Calculated properties

Task: estimate the AM05 result for the (0 0 1) surface of Ba1 Sn1 in Cmcm (14.2 Å film) (remark: doubtful).
Answer: density of states within about 0.2 eV of the Fermi energy 0.503 states/eV per atom

Task: estimate the PET-OMAD-S (machine-learned potential) result for BaSrTi2O6 in Fm-3m.
Answer: atomic volume 12.2 Å³/atom

Q: What does GGA-PBEsol give for As1 Ga3 P2 in I-4m2?
A: The lattice parameter a is 3.897 Å and the c is 16.52 Å.

Task: estimate the GGA-PBE result for the (1 0 0) surface of Ni3 Sn1 in Pmmn (4.3 Å film).
Answer: work function Φ 4.63 eV

Q: What does PBE+D3(BJ) give for Ga2 S1 Se1 in R3m?
A: The calculated Eg^dir is 1.135 eV.

Q: What does LDA give for an isolated sheet of Ga1 Se1 Te1 Tl1 in P3m1 (1 layer) (remark: doubtful)?
A: The electron affinity is 4.20 eV.

Q: What does GGA-PBE give for the (001) surface of rutile TiO2 in P42/mnm (7.4 Å film)?
A: The IP is 5.69 eV.
When it is measured, the ionisation energy is 7.36 eV (single crystal, (001) face, photoelectron spectroscopy).

Task: estimate the LDA result for a neutral titanium interstitial (Ti_i) in Ge1 Mg2 O6 Ti1 in R3 (40-atom cell).
Answer: largest displacement of a host atom 0.420 Å

Task: estimate the SevenNet-0 (machine-learned potential) result for rhombohedral LaGaO3 in R-3c.
Answer: E_f -2.71 eV per atom

Task: estimate the GGA-PBE result for Hf2 Ti3 Y2 Zr1 in Fmm2.
Answer: average distance between Ti and its 12 nearest neighbours 3.189 Å

Task: estimate the r2SCAN+D4 result for a neutral gallium vacancy (V_Ga) (4-fold site) in Ga1 Lu1 O3 in Cm (30-atom cell, from the pure elements) (remark: doubtful: it includes the strain energy of another functional's geometry).
Answer: E_form 8.98 eV

Q: What does MACE-MPA-0 (machine-learned potential) give for Ba2 O6 Ru1 Ti1 in P4/mmm?
A: The atomic volume is 13.3 Å³/atom.

Task: estimate the GGA-PBEsol result for the (11-20) surface of As1 Be2 K2 P1 in P-6m2 (3.8 Å film).
Answer: IP 3.49 eV

Task: estimate the r²SCAN result for the (010) surface of TaNbAsP in Imm2 (8.5 Å film).
Answer: density of states within about 0.2 eV of the Fermi energy 0.643 states/eV per atom

Task: estimate the PET-MAD-S 1.6 (machine-learned potential) result for ScSbGe2Se5 in P3m1 (remark: doubtful: it includes the strain energy of another functional's geometry).
Answer: E_f -0.66 eV per atom

Q: What does PBE+D3(BJ) give for a sheet of Sn5ZnO6 in Pmm2 (1 layer) (remark: doubtful)?
A: The IP is 5.09 eV.

Q: What does GGA-PBEsol give for the (1 1 0) surface of half-Heusler DyNiSb (4.4 Å film)?
A: The average nearest-neighbour interatomic distance is 2.531 Å, the distance between the top and bottom atomic planes of the slab is 2.436 Å and the min. internuclear distance is 2.508 Å.

Task: estimate the MACE-MPA-0 (machine-learned potential) result for Mg2SiGeO6 in Cm.
Answer: G_VRH 39.94 GPa, Hill Young's modulus EH 109.5 GPa, max. Γ phonon freq. (computed cell) 888.0 1/cm, alloy formation enthalpy from the C2/m parent compounds MgGeO3 and MgSiO3 7.262 meV/atom, Hill-averaged Poisson ratio 0.370 and polycrystalline longitudinal sound velocity 6.880 km/s

Q: What does GGA-PBE give for half-Heusler TaFeSb in F-43m?
A: The E_f is -0.29 eV per atom.

Task: estimate the TPSS result for a neutral hydrogen interstitial defect (H_i) in Al2 N1 P1 in R3m (28-atom cell, from the pure elements) (remark: doubtful: it includes the strain energy of another functional's geometry).
Answer: E_form 1.03 eV

Task: estimate the GGA-PBE result for the (0 0 1) surface of Al1 Cu1 in Pmmn (20.7 Å film).
Answer: surface formation energy 1.27 J/m^2

Q: What does PBE0 give for Ag3 S2 Ta1 Te2 in Cmm2?
A: The calculated band-gap energy is 2.83 eV.

Q: What does r2SCAN+D3(BJ)-ATM give for a sheet of 3R-WS2 in R3m (2 layers)?
A: The calculated band-gap energy is 1.50 eV.
Experiment gives WS2 (R3m) an optical gap of 2.02 eV (film, 1 layer, photoluminescence band centre).

Task: estimate the LDA result for a neutral Ta-on-Si antisite (site 1 of 3) in TaSi3C4 in P3m1 (32-atom cell, from the pure elements) (remark: doubtful: it includes the strain energy of another functional's geometry).
Answer: E_form 1.84 eV